formula	symmetry	functional	atomic volume [Å³/atom]	measured
orthorhombic V2Mo3O12	No. 60	r²SCAN+U	16.6	-
monoclinic Ba8MgMn3O12	No. 6	r²SCAN+U	17.6	-
orthorhombic scandium(III) chromate	No. 60	r²SCAN+rVV10	15.7	-
α-tin(II) oxide	No. 129	DFT-r2SCAN	18.0	volume = 18.13 Å³/atom (296 K, diffraction)
trigonal Ti2PTe2	No. 164	r²SCAN+rVV10	22.3	-
tetragonal distrontium stannate	No. 138	DFT-HSE06	14.8	-
rhombohedral Sn3B2S6	No. 166	DFT-PBEsol	21.4	-
tetragonal MnIr3PtGa3	No. 141	DFT-r2SCAN	14.1	-
AgZn2AlTe4	I-42m	DFT-r2SCAN	29.6	-
rhombohedral BiScO2	No. 166	DFT-r2SCAN	15.9	-
orthorhombic Ni2TiIn	No. 51	DFT-r2SCAN	14.3	-
rhombohedral Rb7Er6IrS14	No. 148	DFT-r2SCAN	25.9	-
hexagonal NaHf4Al3C5Sb2	No. 194	DFT-r2SCAN	15.0	-
orthorhombic KMg2BiTe	No. 62	HSE06+D3	29.3	-
rhombohedral ZrAl8C7	No. 166	DFT-HSE06	11.6	-
MgIn2HfSe4	P2/m	r²SCAN+rVV10	24.9	-
cubic Ti4Zn2O	No. 227	DFT-r2SCAN	13.7	-
tetragonal La4Ta2O11	No. 86	DFT-r2SCAN	14.7	-
orthorhombic BaCuP	No. 62	DFT-r2SCAN	29.7	-
LaLuO3	Pnma	DFT-r2SCAN	14.7	-
monoclinic SrZnBeO3	No. 9	DFT-r2SCAN	11.7	-
Cd4Te3Se	Pmm2	r²SCANh	33.4	-
tetragonal NdThGeTaO8	No. 82	DFT-r2SCAN	13.2	-
monoclinic Mg4Zn3O7	No. 12	DFT-r2SCAN	9.5	-